DFT results

- defect chalcopyrite cadmium indium telluride (No. 82): r2SCAN+rVV10 calculated band gap 1.34 eV; vs experiment: band gap = 1.15 eV (indirect)
- Cu6GeWS8 (No. 186): DFT (r2SCAN) calculated band gap 1.19 eV
- Ag2CdGeTe2Se2 (Fmm2): r2SCAN+rVV10 calculated band gap 0.00 eV
- Al2Sn2S5 (Pna21): DFT (r2SCAN) calculated band gap 2.06 eV
- PtSi3As2 (No. 1): DFT (r2SCAN) calculated band gap 0.51 eV
- Ba3VO5 (No. 130): r2SCAN+U calculated band gap 1.02 eV
- zircon-type NbBO4: DFT (r2SCAN) calculated band gap 3.11 eV
- CsPrZnTe3 (No. 63): r2SCAN+rVV10 (remark: 4f levels left out) calculated band gap 1.63 eV; vs experiment: band gap = 2.12 eV (orthorhombic, approximate)
- AuScS2 (No. 166): DFT (r2SCAN) calculated band gap 1.41 eV
- trititanium pentoxide (Ti3O5) (No. 12): r2SCAN+U calculated band gap 0.65 eV; vs experiment: band gap = 0.3 eV (single crystal, 295 K, onset of optical conductivity from polarized reflectivity)
- Ca4PtO6 (R-3c): DFT (r2SCAN) calculated band gap 2.86 eV
- Ba3SnSb2O9 (No. 164): DFT (r2SCAN) calculated band gap 0.00 eV
- Bi2MgF12 (No. 2): r2SCAN+rVV10 calculated band gap 3.15 eV
- NaScAs2O7 (No. 5): DFT (r2SCAN) calculated band gap 4.62 eV
- Sr3SnSe4 (No. 25): r2SCAN+rVV10 calculated band gap 0.89 eV
- Nb3SBr7 (No. 156): r2SCAN+rVV10 calculated band gap 0.95 eV
- Ba2ZnSi2O7 (No. 15): DFT (r2SCAN) calculated band gap 4.77 eV
- Zr4C3 (C2/m): DFT (r2SCAN) calculated band gap 0.00 eV
- CsAlO2 (Fd-3m): DFT (r2SCAN) calculated band gap 5.36 eV
- AgInGeTe4 (No. 82): r2SCAN+rVV10 calculated band gap 0.93 eV
- BaSrMgAsP (No. 36): r2SCAN+rVV10 calculated band gap 1.25 eV
- Ni2Ge3O8 (No. 12): r2SCAN+U calculated band gap 3.07 eV
- KFe2Se3 (No. 63): DFT (r2SCAN) calculated band gap 1.20 eV
- ZnIn2Te3Se (No. 1): r2SCAN+rVV10 calculated band gap 1.27 eV